Simulation summary

compound & space group & theory & result & expt. \\
\hline
sodium nickel palladium fluoride (Na2NiPdF6) & P21/c, #14 & DFT-PBE & volume per atom 12.8 Å3/atom & - \\
bismuth manganese trioxide & P21/c, #14 & r²SCAN+U & maximum on-site magnetic moment 3.98 μ_B; μ_0M_s 0.76 T; E(lowest non-FM order) − E(FM) 17 meV per magnetic atom & BiMnO3 (monoclinic perovskite, C2): ordered moment 3.2 μB (for Mn, 20 K, neutron powder diffraction); BiMnO3 (phase not stated): saturation moment per atom 0.72 μB (polycrystal, bulk) \\
beryllium titanium nitride (Be2TiN2) & P63/mmc, #194 & DFT-PBE & calculated electronic band gap 0.71 eV & - \\
pavonite (AgBi3S5) & - & DFT-PBE & calculated electronic band gap 0.48 eV & band gap 0.6 eV (polycrystal, 295 K, diffuse reflectance absorption edge) \\